We ran r2SCAN+D3 on M'-YTaO4 and found that its E_form is -3.59 eV/atom. Measurements on it find a formation enthalpy of -2067 kJ/mol (M' monoclinic, powder, 298 K, oxide melt solution calorimetry with literature oxide enthalpies).

We ran HSE on zinc-blende ZnSe (F-43m, #216) and found that its Γ-point TO mode frequency is 202 1/cm. In the lab, it shows a zone-centre TO phonon of 209 cm⁻¹ (zincblende, bulk sample).